Simulation summary

We ran DFT-PBEsol on NaLiNb2O6 (R3) (-2% biaxial strain in the (11-20) plane) and found that its volume is 11 Å³ per atom.
We ran PBE+D3(BJ) on orthorhombic NbMo3Se8 (Pmm2, orthorhombic) (-3% uniaxial strain parallel to [001]) and found that its volume is 20 Å³ per atom.
When tetragonal Ta4WC5 (I4/m, tetragonal) is calculated with DFT-PBE, the volume is 11 Å³ per atom.
We ran GFN1-xTB (tight binding) on rhombohedral InAl3P2As2 (R3m, rhombohedral) (biaxially strained by -0.75% in the (0001) plane) and found that its volume is 22 Å³ per atom.
When HfS3 (P21/m) (+4.5% biaxial strain in the (001) plane) is calculated with DFT (LDA), the volume is 20 Å³ per atom.
When ScGaAl2P4 (P4/mmm) (+3% biaxial strain in the (001) plane) is calculated with GFN1-xTB (tight binding), the volume is 18 Å³ per atom.
We ran DFT-PBEsol on tetragonal Pt2NCl (P-4m2, tetragonal) (biaxially strained by -0.8% in the (001) plane) and found that its volume is 15 Å³ per atom.
We ran PET-MAD-S 1.6 (machine-learned potential) on monoclinic VHfSi2 (P21/m, monoclinic) and found that its volume is 15 Å³ per atom.
When monoclinic In4AlGaN6 (Cm, monoclinic) is calculated with SevenNet-l3i5 (machine-learned potential), the volume is 14 Å³ per atom.
We ran PET-OMAD-S (machine-learned potential) on rhombohedral PtNi3Al4 (R3, rhombohedral) (-0.5% uniaxial strain parallel to [0001]) and found that its volume is 13 Å³ per atom.
We ran PET-OMAD-S (machine-learned potential) on tetragonal ordered Pt3Sb0.5P0.5 (I4mm, tetragonal) and found that its volume is 16 Å³ per atom.
When trigonal HfTiMo2CN3 (P3m1, trigonal) (+2.4% uniaxial strain parallel to [1-100]) is calculated with PET-OMAD-S (machine-learned potential), the volume is 10 Å³ per atom.
We ran MACE-MPA-0 (machine-learned potential) on monoclinic ordered Sn0.25Si0.75O2 (C2, monoclinic) (external pressure of 3 GPa) and found that its volume is 14 Å³ per atom.
When tetragonal Ba2BiNbO6 (P4/mmm, tetragonal) (external pressure of 4.5 GPa) is calculated with PET-MAD-S 1.6 (machine-learned potential), the volume is 15 Å³ per atom.
When orthorhombic Zn3PBi (Pmm2, orthorhombic) (biaxially strained by +1.6% in the (001) plane) is calculated with MACE-MPA-0 (machine-learned potential), the volume is 23 Å³ per atom.
We ran WC on HgZrN2 (R-3m) and found that its volume is 13 Å³ per atom.
We ran DFT-PBE on tetragonal NdNi2Sn2 (P4/nmm, tetragonal) and found that its volume is 20 Å³ per atom. Experiment gives NdNi2Sn2 (I4/mmm) a volume of 19.69 Å³/atom (diffraction).
When cubic Ga4P3N (P-43m, cubic) is calculated with GFN1-xTB (tight binding), the volume is 20 Å³ per atom.
When RhNi3CuAl5 (P4mm) is calculated with SevenNet-0 (machine-learned potential), the volume is 13 Å³ per atom.
We ran DFT-PBEsol on orthorhombic CsGaOTe (Pmm2, orthorhombic) and found that its volume is 29 Å³ per atom.
We ran PBE+D3 on monoclinic Hg3Bi2S2Cl8 (C2/m, monoclinic) and found that its volume is 27 Å³ per atom. Measurements on it find a volume of 26.40 Å³/atom (293 K, diffraction).
When trigonal Hf2WMo3N6 (P3m1, trigonal) (-1.6% uniaxial strain parallel to [0001]) is calculated with PET-OMAD-S (machine-learned potential), the volume is 10 Å³ per atom.
We ran SevenNet-l3i5+D3(BJ) (machine-learned potential) on orthorhombic K2Ag2GeSe4 (Fddd, orthorhombic) and found that its volume is 27 Å³ per atom.
When TlGaPAs (Pmm2) is calculated with DFT (LDA), the volume is 24 Å³ per atom.